Calculated properties

PET-OMAD-S (machine-learned potential) gives orthorhombic ordered Hf₀.₅Zr₀.₅B₂ (Pmmm, #47) a bulk modulus K of 229 GPa.

PET-OMat-S+D3(BJ) (machine-learned potential) predicts that trigonal B₆SbP₅ (P31m, #157) has a bulk modulus K of 153 GPa.

SevenNet-0 (machine-learned potential) predicts that orthorhombic Mg₂SiTe₂Se₂ (Fmm2, #42) (remark: doubtful: it relaxed to a cell whose proportions differ from the given one's by over 8%) has a bulk modulus K of 27 GPa.

PET-OMAD-S (machine-learned potential) predicts that tetragonal ordered W₀.₅Mo₂.₅Nb (I4/mmm, #139) has a bulk modulus K of 238 GPa.

PET-OMAD-S (machine-learned potential) gives tetragonal ordered ZnSe₀.₄Te₀.₆ (I4̄m2, #119) a bulk modulus K of 54 GPa.

AFQMC predicts that MgTlF₃ fluoroperovskite has a bulk modulus K of 76 GPa.

PBEsol predicts that LiZrRuAs (F-43m) has a bulk modulus K of 154 GPa.

PBEsol gives hexagonal Sn₂PbSi (P6̄m2, #187) a bulk modulus K of 44 GPa.

rVV10 gives trigonal W₂ZrMoS₈ (P3m1, #156) a bulk modulus K of 54 GPa.

PBEsol gives orthorhombic AlYGaSn (Pmmm, #47) a bulk modulus K of 72 GPa.

HSE06 predicts that Hf2RuPd (Fm-3m) has a bulk modulus K of 181 GPa.

In experiments on Rh0.66Pt0.33 (fcc solid solution, Fm-3m), the bulk modulus is 259 GPa (300 K, synchrotron XRD in diamond anvil cell). PET-MAD-S 1.6 (machine-learned potential) gives tetragonal PtRh₂ (I4/mmm, #139) a bulk modulus K of 242 GPa.

PET-MAD-S 1.6 (machine-learned potential) predicts that tetragonal Sr₄SbBiO (I4mm, #107) has a bulk modulus K of 37 GPa.

PBEsol gives orthorhombic InGa₃Al₂N₆ (Pmm2, #25) a bulk modulus K of 181 GPa.

PET-MAD-S 1.6 (machine-learned potential) predicts that cubic GaAl₆BN₈ (F4̄3m, #216) has a bulk modulus K of 209 GPa.

PBEsol gives monoclinic CuAgCdSnS₂Te₂ (C2, #5) a bulk modulus K of 55 GPa.

rVV10 gives tetragonal Ti₂GeAsTe₂ (P4̄m2, #115) a bulk modulus K of 48 GPa.

PBEsol predicts that tetragonal Ba₄MgZn₃Ge₄ (I4̄2m, #121) has a bulk modulus K of 36 GPa.

HSE06 gives tetragonal YAgO (P4/nmm, #129) a bulk modulus K of 71 GPa.

BEEF-vdW gives orthorhombic CsSnH (Ama2, #40) a bulk modulus K of 11 GPa.

Measurements on ZrSiSe (P4/nmm) find a bulk modulus of 80 GPa (tetragonal P4/nmm, 298 K, Birch-Murnaghan fit, B0' = 16, high-pressure synchrotron XRD). r2SCAN gives tetragonal ZrSiSe (P4/nmm, #129) a bulk modulus K of 74 GPa.

HSE06 predicts that tetragonal Cu₃MoAs₂ (P4̄m2, #115) has a bulk modulus K of 129 GPa.

PBEsol predicts that tetragonal KAcPb₂Se₄ (I4/mmm, #139) has a bulk modulus K of 47 GPa.

HSE06 gives tetragonal LaYS₂ (P4/mmm, #123) a bulk modulus K of 93 GPa.

PBEsol gives Ca2Cu4SeS3 (Cm) a bulk modulus K of 84 GPa.

SevenNet-l3i5 (machine-learned potential) predicts that MgLa2YN (P4/mmm) has a bulk modulus K of 51 GPa.

MACE-MPA-0 (machine-learned potential) predicts that CaSb2SnO6 (R3) has a bulk modulus K of 42 GPa.

PBEsol gives tetragonal La₄Ru₄SiGe₃ (I4mm, #107) a bulk modulus K of 79 GPa.

PBEsol predicts that orthorhombic WIrRh₂ (Cmcm, #63) has a bulk modulus K of 343 GPa.

PBEsol gives hexagonal VWGe (P6̄2m, #189) a bulk modulus K of 226 GPa.

B3LYP gives monoclinic Na₃CuAgAuC₆ (Cm, #8) a bulk modulus K of 39 GPa.

HSE06 gives tetragonal TiAuGa₂ (P4/mmm, #123) a bulk modulus K of 130 GPa.